Ta3MoVC5 [R3m]
functional: DFT-r2SCAN
remark: doubtful: it includes the strain energy of another functional's geometry
formation enthalpy: -0.5 eV per atom

SnTiS₄ [I4̄, tetragonal], -3% uniaxial strain along [001]
functional: PET-OMAD-S (machine-learned potential)
average volume per atom: 26 Å³ per atom

LiOsGe2O6 [Fm-3m]
functional: DFT-PBEsol
near-Fermi-level density of states (DOS, window half-width ≈ 0.2 eV): 0.282 states/eV per atom

CaSrTi2O6 [Fm-3m]
functional: MACE-MPA-0+D3(BJ) (machine-learned potential)
minimum optical phonon frequency ω_min at the Γ point (imaginary modes negative): -170.1 cm-1

antiperovskite CdCNi₃ [Pm3̄m, cubic]
functional: r²SCAN+rVV10
theoretical E_gap: 0.0 eV
experiment: band gap 0 eV (cubic anti-perovskite, a metal, no gap)

Pd₂Ge [P6₃/mmc, hexagonal]
functional: DFT-PBEsol
average volume per atom: 15 Å³ per atom

W₂InLiO₈ [C2/c, monoclinic]
functional: HSE06@PBE
theoretical E_gap: 4.9 eV

vacancy-ordered double perovskite SnCs₂Cl₆ [Fm3̄m, cubic]
functional: DFT-PBE
remark: without LO-TO splitting
highest phonon wavenumber at q = 0 (without LO–TO splitting): 281 cm-1
experiment: highest zone-centre phonon 308 cm⁻¹ (vacancy-ordered double perovskite, powder, Raman spectroscopy)

alpha-Sn₂P₂O₇
functional: DFT-PBEsol
formation enthalpy: -2.0 eV per atom

Hf2TiN3 [C2/m], +3.6% uniaxial strain along [001]
functional: optB88-vdW
theoretical E_gap: 0.0 eV

Sb2TaNbTe8, sheet
functional: DFT-PBE
near-Fermi-level density of states (DOS, window half-width ≈ 0.2 eV): 0.579 states/eV per atom

HgNaBr₂ [R3̄m, rhombohedral]
functional: PET-OMat-S (machine-learned potential)
average volume per atom: 30 Å³ per atom

RuZrSr₂O₆ [P4/mmm, tetragonal], started as P4/mmm
functional: DFT-HSE06
theoretical E_gap: 0.0 eV

La2In [P63/mmc]
functional: DFT-r2SCAN
a-axis lattice constant: 5.638 angstrom
lattice constant c: 7.163 angstrom
crystal density: 6.614 g/cc
nearest-neighbor distance averaged over all atoms: 3.364 angstrom
shortest In–neighbor distance in the first coordination shell: 3.255 angstrom
longest In bond length in the first coordination shell: 3.715 angstrom
experiment: a = 5.636, c = 7.065 Å (powder)

Bi₂CuMg₄Sb₃ [Pm, monoclinic]
functional: PET-OMAD-S (machine-learned potential)
compression modulus: 32 GPa

In4PBi3 [Amm2], -0.5% uniaxial strain along [010]
functional: DFT-PBE
near-Fermi-level density of states (DOS, window half-width ≈ 0.2 eV): 0.421 states/eV per atom

V₃Li₄SbO₈ [C2/m, monoclinic]
functional: PBE+U
formation enthalpy: -2.2 eV per atom

SnHfSr₂O₆ [P4/mmm, tetragonal], at 2.5 GPa
functional: DFT-PBEsol
theoretical E_gap: 2.9 eV

ordered SnS₀.₅SeTe₀.₅ [P3m1, trigonal], at 6 GPa
functional: PBE+D3(BJ)
average volume per atom: 23 Å³ per atom

Zr4Al2SbP [Pm], +3% biaxial strain in the (001) plane
functional: DFT-PBE
average volume per atom: 20 Å³ per atom

InB₃N₂P₂ [P3m1, trigonal], on the lattice of GaB3N2P2
functional: PBE+D3(BJ)
near-Fermi-level density of states (DOS, window half-width ≈ 0.2 eV): 0.162 states/eV per atom

CoNa₃O₃ [I4̄3m, cubic], -1.5% uniaxial strain along [001]
functional: SevenNet-l3i5 (machine-learned potential)
strain energy per atom: 0.563 meV per atom
tension-positive uniaxial stress: -0.773 GPa

WRuO₅ [Amm2, orthorhombic]
functional: MACE-MPA-0 (machine-learned potential)
average volume per atom: 14 Å³ per atom

CuCsF₂ [R3̄m, rhombohedral]
functional: revPBE
average volume per atom: 19 Å³ per atom